Computed values

PBEsol gives CsRb3P2I10 (space group Pmm2) a harmonic mean of the directional hole effective masses of 1.454 m0.
WC predicts that wurtzite magnesium selenide (space group P6_3mc) (-0.75% strain applied along the [11-20] axis) has a m_e* of 0.18 m0.
HSE06 predicts that ScAgV2O7 (space group C2) (-2.4% strain applied along the [100] axis) has a V/N of 14 Å³ per atom.
BEEF-vdW gives Zn2V3MnO8 (space group R-3m) a D(E) averaged from about 0.4 eV below to about 0.4 eV above E_F of 0.544 states/eV per atom, a spin polarization near E_F of 87.14 % and a largest atomic spin magnetic moment of 3.871 Bohr magnetons.
DD-RSH-CAM gives Ba2ZnO2Cl2 (space group C2/m) a calculated smallest direct gap of 7.089 eV.
r2SCAN gives LiUFe4P4 (space group Cmmm) a D(E) averaged from about 0.2 eV below to about 0.2 eV above E_F of 0.643 states/eV per atom.
PBEsol gives PtAg3 (space group P6_3/mmc) (initial space group Cmcm) an isotropic aggregate V_S of 1.613 km/s and a θ_D from the mean sound velocity of 208.1 K.
PBEsol gives BaCu2O2 (space group I4_1/amd) ((001) in-plane biaxial strain of +2%) a V/N of 16 Å³ per atom. Experimentally, unstrained BaCu2O2 (I41/amd) has a volume of 16.48 Å³/atom (diffraction).
OFR2 gives Hf3Mn2Ag (space group P4/mmm) (under 5 GPa pressure) a D(E) averaged from about 0.2 eV below to about 0.2 eV above E_F of 0.687 states/eV per atom.
r2SCAN gives D8m pentatungsten trisilicide (under 6 GPa pressure) a D(E) averaged from about 0.4 eV below to about 0.4 eV above E_F of 0.515 states/eV per atom.
r2SCAN gives Na2TlInBr4 (space group P-1) (remark: doubtful: it includes the strain energy of another functional's geometry) a formation enthalpy of -1.4 eV atom⁻¹.
MACE-MPA-0 (machine-learned potential) predicts that CsSnSb (space group P6_3mc) has a bulk modulus K of 18 GPa.
MEAM (force field) gives Mn5Fe2Co3 (space group P4/mmm) a bulk modulus K of 168 GPa.
AM05 predicts that BaCaCdP2 (space group Cmc2_1) has a m_e* of 0.36 m0.
PBEsol predicts that Ru6AgCu (space group C2/m) has a min. optical phonon freq. at Γ (imag. as negative) of 116.7 cm⁻¹.
PBEsol predicts that ZrTa3CrN5 (space group R3m) has a spin polarization near E_F of -11.45 %.
PBEsol+SOC predicts that ZrCr2Pd9 (space group P4/mmm) has a D(E) averaged from about 0.4 eV below to about 0.4 eV above E_F of 0.915 states/eV per atom, a largest atomic spin magnetic moment of 2.872 Bohr magnetons and a maximum absolute local orbital moment of 0.029 Bohr magnetons.
r2SCAN gives K5BiO5 (space group C2/m) (remark: doubtful) a harmonic mean of the directional hole effective masses of 7.570 m0.
GW (G0W0 from PBE) predicts that γ-molybdenum monocarbide (space group P-6m2) has a calculated E_g of 0.0 eV. Experiment gives MoC (phase not stated) a band gap of 0 eV (a metal, no gap).
PET-OMat-S (machine-learned potential) gives Sn2Cd3S3Se2 (space group R3m) a V/N of 31 Å³ per atom.
r2SCAN gives In2GaS (space group Cmcm) a calculated E_g of 0.0 eV.
r2SCAN predicts that URe2 (space group P63/mmc) (+1% uniaxial strain along [0001]) has a V/N of 18 Å³ per atom. In experiments on unstrained URe2 (P63/mmc), the volume is 18.24 Å³/atom (diffraction).
r2SCAN gives Fe3AlSiGe (space group P4/mmm) a D(E) averaged from about 0.4 eV below to about 0.4 eV above E_F of 0.594 states/eV per atom.
PET-OMat-S (machine-learned potential) predicts that Mo2CrRuN4 (space group P3m1) (P3m1 atomic arrangement with 4% mixed pairs) has a highest Gamma-point phonon wavenumber of the calculated cell of 642.3 cm⁻¹ and a relative energy taking the P-3m1 atomic ordering with 18% unlike-species pairs as zero of 26.27 meV/atom.
PET-OMat-S (machine-learned potential) predicts that Zr2NiGa3 (space group R-3m) (remark: without LO-TO splitting) has a highest Γ-point phonon frequency of 283 cm⁻¹.
PBEsol gives Pb3Ag2Zn2P4 (space group P-3m1) a D(E) averaged from about 0.4 eV below to about 0.4 eV above E_F of 0.178 states/eV per atom.
OFR2 gives Pb2RuTaO6 (space group P4/mmm) ((110) in-plane biaxial strain of +1%) a D(E) averaged from about 0.2 eV below to about 0.2 eV above E_F of 0.247 states/eV per atom, a spin polarization near E_F of -71.44 % and a largest atomic spin magnetic moment of 0.750 Bohr magnetons.
HSE06 gives Fe3Pt (space group Pm-3n) (↑↑↓) a net magnetic moment μ of 0.8 μB per atom. Measurements on Fe3Pt (Cu3Au (L1_2) type, ordered, Pm-3m) find a saturation moment per atom of 2.2 μB (extrapolated to 0 K, magnetization).
HSE06 predicts that β-manganese(IV) oxide ((001) in-plane biaxial strain of +0.75%) has a calculated smallest direct gap of 1.724 eV, a largest atomic spin magnetic moment of 2.533 Bohr magnetons, a strain energy of 1.540 meV/atom and a mean in-plane stress σ_∥ (positive = tensile) of 3.549 GPa. Measurements on unstrained MnO2 (rutile, P42/mnm) find an ordered moment of 2.34 μB (for Mn, neutron scattering). Measurements on unstrained MnO2 (β, P42/mnm) find a band gap of 0.26 eV.
LDA predicts that GdPt3Ge (space group P4mm) has a D(E) averaged from about 0.2 eV below to about 0.2 eV above E_F of 0.475 states/eV per atom, a spin polarization near E_F of -11.52 % and a largest atomic spin magnetic moment of 6.873 Bohr magnetons.
SevenNet-l3i5 (machine-learned potential) gives Ti3Fe4In (space group P4/mmm) a min. optical phonon freq. at Γ (imag. as negative) of 76.31 cm⁻¹.
PET-MAD-S 1.6 (machine-learned potential) gives UCd2O5 (space group C2/c) (+3% biaxial strain in the (001) plane) a V/N of 15 Å³ per atom.